DFT results

Formula & Space group & Case & Theory & Remark & Result & experimental value \\
\hline
β-BeO & - & Cd$_{\mathrm{Be}}$ defect, on 1 of 32 sublattice sites & HSE & - & computed widest band gap in the vicinity of the Fermi level 7.645 eV; computed energy separation between the highest filled and lowest empty states 7.645 eV & undoped BeO (wurtzite, P63mc): band gap 10.63 eV (77 K, direct) \\
MoTe$_{2}$ & - & 2D sheet & N12-SX & - & computed widest band gap in the vicinity of the Fermi level 1.522 eV; computed energy separation between the highest filled and lowest empty states 1.522 eV & - \\
ScInAlN$_{3}$ & P3m1, trigonal & - & vdW-DF-cx & - & computed widest band gap in the vicinity of the Fermi level 1.124 eV; computed energy separation between the highest filled and lowest empty states 1.124 eV & - \\
3R-AgAlO$_{2}$ & - & Se$_{\mathrm{O}}$ defect, on 1 of 26 sublattice sites & EV93 & - & computed widest band gap in the vicinity of the Fermi level 1.541 eV; computed energy separation between the highest filled and lowest empty states 1.541 eV & undoped AgAlO2 (3-layer polytype, R-3m): band gap 3.2 eV (powder, diffuse reflectance) \\
Ba$_{2}$CuSi$_{2}$O$_{7}$ & P$\bar{4}$2$_{1}$m, tetragonal & Bi$_{\mathrm{Si}}$ defect, on 1 of 8 sublattice sites & B3LYP & doubtful & computed widest band gap in the vicinity of the Fermi level 2.297 eV & - \\
Tl$_{2}$PdHgCl$_{6}$ & C2/m, monoclinic & Pb$_{\mathrm{Tl}}$ defect, on 1 of 6 sublattice sites & HSE12s & - & computed widest band gap in the vicinity of the Fermi level 1.772 eV; computed energy separation between the highest filled and lowest empty states 0.204 eV; total spin moment per cell 1 μB; max. atomic spin moment m$_{s}$ 0.406 μB & - \\
MgMnHfSe$_{4}$ & Imma, orthorhombic & In$_{\mathrm{Mn}}$ defect, on 1 of 4 sublattice sites & r²SCAN & doubtful: the moment doesn't fit the electron count, so bands are partly filled on this k-mesh & computed widest band gap in the vicinity of the Fermi level 0.268 eV; computed energy separation between the highest filled and lowest empty states 0.000 eV & - \\
Li$_{4}$Ca$_{3}$Si$_{2}$N$_{6}$ & C2/m, monoclinic & - & DD-RSH-CAM & - & computed widest band gap in the vicinity of the Fermi level 4.460 eV; computed energy separation between the highest filled and lowest empty states 4.460 eV & - \\
MgCd2Zn3S6 & Cm & neutral F interstitial, 36-atom cell & HSE & - & computed widest band gap in the vicinity of the Fermi level 2.913 eV; computed energy separation between the highest filled and lowest empty states 0.000 eV & - \\
InSiTe$_{3}$ & P$\bar{3}$1m, trigonal & Cd$_{\mathrm{Si}}$ defect, on 1 of 6 sublattice sites & HSE & - & computed widest band gap in the vicinity of the Fermi level 0.267 eV; computed energy separation between the highest filled and lowest empty states 0.000 eV & - \\
BaCu2O2 & I41/amd & Au substituting for Cu, 1 in 12 & HSE & - & computed widest band gap in the vicinity of the Fermi level 2.575 eV; computed energy separation between the highest filled and lowest empty states 2.575 eV & - \\
Ag$_{4}$CdGe$_{2}$S$_{7}$ & Cc, monoclinic & - & DFT-LDA & - & computed widest band gap in the vicinity of the Fermi level 0.502 eV; computed energy separation between the highest filled and lowest empty states 0.502 eV & - \\
ZnN$_{2}$F$_{2}$ & C2/m, monoclinic & - & HSE06+D3(BJ) & - & computed widest band gap in the vicinity of the Fermi level 7.282 eV; computed energy separation between the highest filled and lowest empty states 7.282 eV & - \\
Ga$_{2}$GeS & I$\bar{4}$2d, tetragonal & Si$_{\mathrm{Ge}}$ defect, on 1 of 8 sublattice sites & HSE & - & computed widest band gap in the vicinity of the Fermi level 1.659 eV; computed energy separation between the highest filled and lowest empty states 1.659 eV & - \\
Zr2Pt3S5Se5 & P3m1 & - & HSEsol & - & computed widest band gap in the vicinity of the Fermi level 0.522 eV; computed energy separation between the highest filled and lowest empty states 0.522 eV & - \\
Bi$_{2}$OS$_{2}$ & Cmc2$_{1}$, orthorhombic & Sn$_{\mathrm{Bi}}$ defect (3-fold site), on 1 of 12 sublattice sites & HSE & - & computed widest band gap in the vicinity of the Fermi level 0.608 eV; computed energy separation between the highest filled and lowest empty states 0.559 eV; total spin moment per cell 1 μB; max. atomic spin moment m$_{s}$ 0.138 μB & undoped Bi2OS2 (tetragonal layered, CeOBiS2 type, P4/nmm): band gap 0.99 eV (powder, diffuse reflectance) \\